Computed values

SrCu3Si (P4/nmm) was studied in r²SCAN, where its volume per atom equals 18 Å3/atom.
Within vdW-DF3-opt2, LiMoN2 (R3m, #160) is found to have a volume per atom of 10 Å3/atom.
Within HSE06, Ge2O6Sn (P-31m, #162) is found to have a volume per atom of 10 Å3/atom.
Within rev-vdW-DF2, Br2Cl2IIn (C2/m, #12) is found to have a volume per atom of 32 Å3/atom.
Within r2SCAN+rVV10, TlSn2F7 (P312) is found to have a volume per atom of 21 Å3/atom.
Within r2SCAN+rVV10, GeSeTh (Imm2, #44) is found to have a volume per atom of 24 Å3/atom.
Within r²SCAN, P4Y2Zn3 (P3m1, #156) is found to have a volume per atom of 20 Å3/atom.
mercury indium selenide (P-4m2, #115) was studied in HSE06+D3, where its volume per atom equals 29 Å3/atom. In experiments on HgIn2Se4 (I-4), the volume is 28.00 Å³/atom (diffraction).
Rh2Te (Fm-3m) was studied in r²SCAN, where its volume per atom equals 18 Å3/atom.
theta-CuAl2 (I4/mcm) was studied in PBE, where its volume per atom equals 15 Å3/atom. When CuAl2 (I4/mcm) is measured, the volume is 14.96 Å³/atom (diffraction).
Within r²SCAN, HMn2Zn (I-4m2, #119) is found to have a volume per atom of 11 Å3/atom.
B2BeNa2O5 (C2, #5) was studied in r²SCAN, where its volume per atom equals 12 Å3/atom. Experiment gives B2BeNa2O5 (C2/c) a volume of 10.51 Å³/atom (293 K, diffraction).